Calculated properties

formula	space group	system	method	remark	computed widest gap near the Fermi level [eV]	computed gap between filled and empty levels [eV]	measured
GeSi2N4	Pm	point defect V_N[0] (site 3 of 8), 28-atom cell	HSE06	-	2.033	0.000	-
Lu2YN3	Immm	neutral Y-on-Lu antisite, 30-atom cell	HSEsol	-	0.893	0.893	-
InGaZnO4 (IGZO)	R3m	-	HSE06@PBE	-	2.850	2.850	InGaZnO4 (R-3m): band gap = 3.27 eV (powder, optical gap)
KH3F4	R-3c	neutral F vacancy (next to 1 H), 32-atom cell	PBE	-	4.519	4.519	-
ordered AlAs0.875Sb0.125	C2	point defect Pb_Al (site 2 of 4), 1 in 16	optB88-vdW	doubtful: the moment doesn't fit the electron count, so bands are partly filled on this k-mesh	0.757	0.000	-
Bi2InSbS2Te4	-	point defect Pb_Bi (site 2 of 2) in a sheet, 1 in 4	PBE	doubtful: the moment doesn't fit the electron count, so bands are partly filled on this k-mesh	0.690	0.000	-
YScInN3	C2/m	-	mBJ	-	1.834	1.834	-
ordered In0.5Ga0.5N	P3m1	-	PBE0	-	1.937	1.937	In0.5Ga0.5N (alloy, wurtzite, P63mc): band gap = 1.75 eV (film, 295 K, optical absorption)